Simulation summary

MACE-MPA-0+D3(BJ) (machine-learned potential) run on monoclinic Y2Bi2Se3Te3 in Cm finished: bulk modulus = 36 GPa
HSE06@PBE run on tetragonal GaAl2As3(100) surface in I-4m2, 10.0 Å thick finished: calculated smallest direct gap = 1.920 eV
PBEsol run on orthorhombic Ba2Sn(010) surface in Pnma, 11.1 Å thick finished: calculated band gap = 0.23 eV
PBE run on Zr3TiN2 in Amm2, Ta substituting for Zr (site 2 of 2), 1 in 12 finished: density of states within about 0.4 eV of the Fermi level = 0.518 states/eV per atom
PBEsol run on hexagonal CaCdAsBr(11-20) surface in P-6m2, 7.2 Å thick finished: mean distance to the nearest neighbour = 2.693 Å, distance between the film's outermost nuclei = 5.263 Å, shortest distance between two atoms = 2.552 Å
PBEsol run on hexagonal tin carbide in P6_3mc, Sn-site Sb (Sb_{Sn}) (site 2 of 2), site fraction 1/16 (remark: doubtful) finished: substitution energy = 1.55 eV
HSE06@PBE run on orthorhombic IrSbS(100) surface in Pmn2_1, 3.8 Å thick finished: ionization potential = 5.24 eV
r²SCAN+SOC run on orthorhombic Ge2SiC(100) surface in Pmn2_1, 6.2 Å thick finished: density of states within about 0.2 eV of the Fermi level = 0.203 states/eV per atom
r²SCAN+rVV10 run on trigonal Hf2SSe2Te in P3m1, Te-site Sb (Sb_{Te}), site fraction 1/4 finished: density of states within about 0.4 eV of the Fermi level = 0.367 states/eV per atom
PBE+D3(BJ) run on 2H-TaS2 in P63/mmc, sheet, 3 layers finished: cleavage energy = 0.59 J/m²
PBE run on tantalum metal, (110) surface slab, approximately 9 Å thick, with Ti on the outermost Ta sites finished: net moment = 0.48 μB per atom
PBE run on orthorhombic CoNiSi4 in Pmmn, Si-site Ga (Ga_{Si}) (10-fold site), site fraction 1/16 (remark: doubtful: it includes the strain energy of another functional's geometry) finished: substitution energy = 0.34 eV
PBE+D3(BJ) run on wurtzite zinc telluride(10-10) surface in P6_3mc, 14.8 Å thick finished: calculated smallest direct gap = 1.901 eV [lab value: ZnTe (P63mc): band gap 2.3 eV (nanostructure, micro-photoluminescence of single nanowires at room temperature)]
PBEsol run on BPC2, (110) film, about 11 Å thick ({112} on the underlying tetragonal axes), with In for the outermost B finished: electron affinity = 4.47 eV
LDA run on orthorhombic TaRe in Cmmm finished: density of states within about 0.4 eV of the Fermi level = 0.534 states/eV per atom
r²SCAN+rVV10 run on orthorhombic Pb4SSeTe2 in Pmm2, neutral S-on-Se antisite defect (S_{Se}), 32 atoms per supercell, pure elements as reference (remark: doubtful: it includes the strain energy of another functional's geometry) finished: defect formation energy = 0.03 eV
PBE run on orthorhombic Sn2SiGeO8 in Immm (remark: doubtful) finished: static permittivity = 14.4
LDA run on monoclinic MgCdZn2Se3S in Cm finished: mean electron mass = 0.11 electron masses
r²SCAN+D3(BJ) run on wurtzite aluminum nitride(10-10) surface in P6_3mc, 10.8 Å thick finished: ionization potential = 5.81 eV [lab value: AlN (P63mc): ionisation energy 9.5 eV (air-exposed epitaxial film, unchanged after sputter and anneal, synchrotron ARUPS)]
PBE run on tetragonal BaMn2Sb2 in I4/mmm (remark: not the ground state) finished: density of states within about 0.4 eV of the Fermi level = 0.855 states/eV per atom, spin polarisation near the Fermi level = -32.38 %, largest spin moment on one atom = 3.422 μB [lab value: ordered moment 3.83 μB (tetragonal ThCr2Si2-type, single crystal, for Mn, 6 K, single-crystal neutron diffraction)]
PBE+D3(BJ) run on monoclinic HfSn4S10 in C2/m, 2D form, layer number N = 1 (remark: doubtful: the k-mesh, or the interpolation on it, may be too coarse) finished: energy of formation = -0.65 eV per atom
PBE run on perovskite cesium cadmium fluoride finished: mean electronic relative permittivity = 2.592, long-wavelength refractive index (mean over directions) = 1.610, birefringence (extraordinary less ordinary index) = 0.000
LDA run on Ge2BiSb3Te8 in Pm finished: calculated band gap = 0.25 eV
PBEsol run on hexagonal La2Al3Si in P-6m2, neutral Si-site vacancy (V_{Si}), 24-atom supercell finished: mean outward shift of the defect site's first shell of neighbours = -0.087 Å, largest shift of a host atom = 0.087 Å